Simulation summary

[r²SCAN] KScBr4 (Cmmm), strained +4.5% in shear between [001] and [100] (remark: doubtful): CBM effective mass = 1.85 m₀
[PET-OMAD-S (machine-learned potential)] Zr4CSb4 (I4/mmm) (remark: without LO-TO splitting): highest optical phonon frequency at Γ = 352 1/cm
[GGA-PBE] Zn5Se4Te (I-4m2), under biaxial strain of +1% in the (100) plane: strain energy E_s = 1.450 meV atom⁻¹, average in-plane stress (tensile positive) = 1.025 GPa
[GGA-PBE] InGaPSb (P3m1), +1.2% biaxial strain in the (0001) plane: minimum optical phonon frequency ω_min at the Γ point (imaginary modes negative) = 44.39 1/cm
[GGA-PBEsol] LaIn3 (Pm-3m): DOS within ~0.2 eV of E_F = 0.537 states/eV per atom, average electron speed at the Fermi level = 5.827 10⁵ m/s
[PBE0] Al2NP (P3m1): theoretical E_g = 0.89 eV
[GGA-PBEsol] AgFeF4 (Cmmm): longest Fe–neighbour distance in the first coordination sphere = 2.014 Å
[AM05] CoSb6Se2 (P-62m), on the lattice of CoSb6Te2: theoretical E_g = 0.00 eV
[MACE-MPA-0 (machine-learned potential)] SrInAl2As (P3m1): atomic volume = 26.4 Å³/atom
[GGA-PBE] Hg3SSe2 (I-4m2): minimum optical phonon frequency ω_min at the Γ point (imaginary modes negative) = 20.83 1/cm
[MACE-MPA-0 (machine-learned potential)] GaP (gallium(III) phosphide) (F-43m), same cell size and shape as GaAs: bulk elastic modulus = 42 GPa [observed: unstrained GaP (zincblende, F-43m): bulk modulus = 87.4 GPa (EXAFS)]
[GGA-PBE] ScBN2 (R3) (remark: doubtful: it includes the strain energy of another functional's geometry): formation energy from the elements = -1.24 eV per atom
[PET-OMat-S (machine-learned potential)] Ga5NAs4 (R3m): elastic tensor component C44 = 33.34 GPa, Poisson's ratio (Hill) = 0.293, calculated Vickers hardness (empirical relation) = 4.757 GPa, longitudinal sound velocity v_l (polycrystalline) = 4.569 km s⁻¹, transverse acoustic velocity v_T in polycrystalline form = 2.471 km s⁻¹, Debye temperature from elastic constants = 296.1 K
[PBE0@PBE] InSbSe2Te, 2D form, same cell size and shape as BiSbSe2Te (remark: doubtful): conduction band minimum below the vacuum level = 4.51 eV
[GGA-PBE] MgZnW2O8 (P2), -1.2% [001] uniaxial strain: CBM effective mass = 1.59 m₀
[GGA-PBE] LuSi2TaO8 (I-4): formation energy from the elements = -2.93 eV per atom
[r²SCAN] NaLuS2 (sodium lutetium sulfide) (R-3m): harmonic mean of the directional hole effective masses = 0.520 m₀
[r2SCAN+D3(BJ)] SrCa2F6 (I4/mmm), under biaxial strain of +1% in the (001) plane: CBM effective mass = 0.58 m₀
[GGA-PBEsol] KLiS2 (P63/mmc): atomic volume = 22.6 Å³/atom
[GGA-PBE] GeZn5O6 (P3m1): atomic volume = 13.0 Å³/atom
[r²SCAN] NaLiPd6 (C2/m), under biaxial strain of +2% in the (001) plane: longest Li–neighbour distance in the first coordination sphere = 2.864 Å, strain perpendicular to the (001) plane = -2.528 %
[r²SCAN] Ge4SeTe3 (C2/m), at 8 GPa: atomic volume = 22.7 Å³/atom
[GGA-PBEsol] zinc-blende GaAs (F-43m): atomic volume = 22.7 Å³/atom [observed: volume = 22.59 Å³/atom (diffraction)]
[rigid-ion Morse (force field)] CuFeSn2O6 (R3) (remark: without LO-TO splitting): highest optical phonon frequency at Γ = 794 1/cm
[PET-OMat-S (machine-learned potential)] Pb4GeSn3 (P2), ε = +2% along [001], all other strain components zero: strain energy E_s = 1.971 meV atom⁻¹, uniaxial tensile stress (negative in compression) = 0.822 GPa
[LDA] CuAu-ordered InGaP2 (P-4m2): theoretical lowest direct bandgap = 0.778 eV [observed: Ga0.5In0.5P (alloy, F-43m): band gap = 1.9 eV (298 K, direct, random alloy (disordered Ga/In))]
[GGA-PBE] MnCoNi6 (P4/mmm): cell parameter a = 3.545 Å, unit-cell parameter c = 7.115 Å, density = 8.656 g cm⁻³, ⟨d_NN⟩ = 2.488 Å, shortest bond length from Mn to its first coordination sphere = 2.507 Å, longest Mn–neighbour distance in the first coordination sphere = 2.540 Å
[GGA-PBEsol] Cd3ZnSSe3 (Cm), under biaxial strain of +2% in the (001) plane: longest Zn–neighbour distance in the first coordination sphere = 2.479 Å, strain perpendicular to the (001) plane = -2.338 %
[PBE+D3(BJ)] As2AlB3N6 (P3m1), at p = 4 GPa: atomic volume = 10.0 Å³/atom
[GGA-PBEsol] SnMoO5 (Pmn21): density = 4.988 g cm⁻³, ⟨d_NN⟩ = 1.871 Å, cell parameter a = 3.774 Å, lattice parameter b = 3.880 Å, unit-cell parameter c = 13.40 Å, mean bond length between the Mo site and its 6 nearest neighbours = 1.927 Å
[GGA-PBEsol] hcp Al (P63/mmc), +0.5% biaxial strain in the (0001) plane: atomic volume = 16.5 Å³/atom [observed: unstrained Al (Fm-3m): volume = 16.41 Å³/atom (diffraction)]
[SevenNet-0 (machine-learned potential)] Sr2ZrTiO6 (I4/m): formation energy from the elements = -3.22 eV per atom